Calculated properties

formula, symmetry, system, functional, remark, result, measured
tetragonal PdSn₄, No. 125, -, PBEsol, -, formation energy from the elements -0.29 eV per atom, PdSn4 (Ccce): formation enthalpy -135 kJ/mol
Cr3Si-type Ti₃Pt, -, "substitutional Pd on the Pt site (Pd_Pt), 1 in 8", PBEsol, -, substitution energy E_sub 1.23 eV, -
tetragonal Ti₃Ni₄As₄, No. 121, "substitutional P on the As site (P_As) (site 2 of 2), 1 in 12", HSE06, doubtful: it includes the strain energy of another functional's geometry, substitution energy E_sub -0.27 eV, -
triclinic ordered Sn₀.₁Ge₀.₂Si₀.₇, No. 1, "neutral vacancy on the Si sublattice (V_Si) (site 2 of 7), 30-atom cell", HSE06, "doubtful: the moment doesn't fit the electron count, so bands are partly filled on this k-mesh", calculated energy of the lowest unoccupied state relative to the highest occupied state 0.000 eV; net spin magnetization integrated over the cell 1 μB; maximum atom-resolved spin moment 0.195 μB, -
monoclinic In₃GaN₂As₂(010) surface, No. 8, 5.7 Å film, r2SCAN+D4, doubtful: it includes the strain energy of another functional's geometry, surface energy 0.89 J m-2, -
orthorhombic thallium triiodide(001) surface, No. 62, 14.4 Å film, WC, -, E_vac − E_CBM 4.22 eV, -
tetragonal MgAu₅Bi, No. 123, "neutral Au-on-Bi antisite defect (Au_Bi), 28-atom cell, from the pure elements", optB88-vdW, doubtful: it includes the strain energy of another functional's geometry, E_f 0.22 eV, -
Nb3Ta2N5, Cm, -, r2SCAN, -, average distance from Ta to its 6 nearest neighbors 2.226 Å, -
rhombohedral IrCo₂Al₄(0001) surface, No. 166, 6.5 Å film, r2SCAN, -, surface energy 1.95 J m-2, -
cubic CuSn₂, No. 225, "substitutional Pb on the Sn site (Pb_Sn), 1 in 16", r2SCAN, doubtful, density of electronic states g(E) within roughly 0.4 eV on either side of the Fermi level 0.456 states/eV per atom, -
Ta3Au2, I4/mmm, -, PBEsol, -, K0 216 GPa, -
tetragonal BaCoGa₆, No. 123, "substitutional Zn on the Ga site (Zn_Ga) (next to 5 Ga), 16.7% Zn", vdW-DF-cx, -, density of electronic states g(E) within roughly 0.4 eV on either side of the Fermi level 0.568 states/eV per atom, -
beta-silver aluminate, -, "substitutional Br on the O site (Br_O) (2-fold site), 1 in 16", HSE06, -, substitution energy E_sub 3.61 eV, -
ScVCr2O6, R3, "neutral Sc-on-V antisite, 40-atom cell", HISS, -, calculated maximum bandgap in the neighbourhood of the Fermi energy 4.303 eV; calculated energy of the lowest unoccupied state relative to the highest occupied state 4.303 eV; net spin magnetization integrated over the cell 18 μB; maximum atom-resolved spin moment 2.612 μB, -
Y2Pt4InAl, P-3m1, "(10-10) surface, 11.5 Å film", r2SCAN, -, density of electronic states g(E) within roughly 0.2 eV on either side of the Fermi level 0.490 states/eV per atom, -
hexagonal Ta₃W₃Si₂Ge, No. 189, -, AM05, doubtful: it includes the strain energy of another functional's geometry, alloy formation enthalpy from the P-62m parent compounds TaWSi and TaWGe 49.50 meV/atom, -
ScAuSn, -, "(10-10) surface slab, about 8 Å thick (on the ordered crystal's own axes), with Ag for the outermost Au", PBEsol, -, density of electronic states g(E) within roughly 0.2 eV on either side of the Fermi level 0.690 states/eV per atom, -
tetragonal ScCo₂BSi(100) surface, No. 107, 5.4 Å film, vdW-DF2, -, density of electronic states g(E) within roughly 0.2 eV on either side of the Fermi level 0.726 states/eV per atom, -
monoclinic MoRuGe₂, No. 4, -, r2SCAN, -, ρ 9.594 g/cm³; mean nearest-neighbor separation 2.470 Å; lattice parameter a 4.918 Å; b 4.882 Å; unit-cell parameter c 4.936 Å; conventional unit cell angle β 90.42 degrees, -
orthorhombic Ti₃CoSi₂, No. 58, -, r2SCAN, -, cell volume per atom 14.2 Å³ per atom, -
orthorhombic Ba₂Y₂Te₃SeH₂, No. 69, -, r2SCAN, -, directionally averaged hole effective mass (harmonic mean) 0.330 m0; alloy formation enthalpy from the P4/mmm parent compounds BaYSe₂H and BaYTe₂H 11.44 meV/atom, -
IrO2, P42/mnm, -, MACE-MPA-0 (machine-learned potential), -, formation energy from the elements -0.94 eV per atom, "formation enthalpy -241.5 kJ/mol, or -0.8343 eV/atom (298 K)"
monoclinic Cu₂SnTe₃, No. 8, "substitutional Pb on the Sn site (Pb_Sn), 1 in 5", r2SCAN+rVV10, -, density of electronic states g(E) within roughly 0.4 eV on either side of the Fermi level 0.233 states/eV per atom, -
Ba2MgAu6Si, R-3m, "(11-20) surface, 10.1 Å film", r2SCAN+SOC, -, work function 3.93 eV, -
monoclinic In₅GaSb₆, No. 3, "neutral Ga-on-In antisite defect (Ga_In) (site 3 of 3), 24-atom cell", r2SCAN, -, average outward breathing displacement of the defect's nearest neighbours -0.119 Å; maximum change in position of a host atom 0.122 Å, -
tetragonal Ta₃NbV₂C₆, No. 99, -, HSE06, -, density of electronic states g(E) within roughly 0.4 eV on either side of the Fermi level 0.333 states/eV per atom, -
orthorhombic CdHg₂S₂Se, No. 36, -, r2SCAN-L, -, calculated energy of the lowest unoccupied state relative to the highest occupied state 0.146 eV, -
hexagonal Ti₄BiN₂S(11-20) surface, No. 187, 4.8 Å film, HSE12, -, density of electronic states g(E) within roughly 0.2 eV on either side of the Fermi level 0.328 states/eV per atom, -
cubic RhPdNiAl, No. 216, "substitutional Zn on the Ni site (Zn_Ni), 1 in 8", r2SCAN, -, lattice parameter a 5.954 Å; average nearest-neighbor distance at the 8-coordinate dopant site 2.575 Å; change in average atomic volume 0.644 %, -
orthorhombic Ti₂NbCo₆Al₃, No. 25, "substitutional Mg on the Ti site (Mg_Ti) (next to 4 Al and 8 Co), 1 in 8", PET-OMat-S (machine-learned potential), -, substitution energy E_sub 0.83 eV, -
cubic Ta₃NbNi₁₆Al₄, No. 215, -, PBEsol, doubtful: the cell and its end members may not have kept one structure, alloy formation enthalpy from the F-43m parent compounds NbNi₄Al and TaNi₄Al -0.202 meV/atom, -
cubic RuRhAlSi(110) surface, No. 216, 10.4 Å film, r2SCAN+D3(BJ), -, work function 4.93 eV, -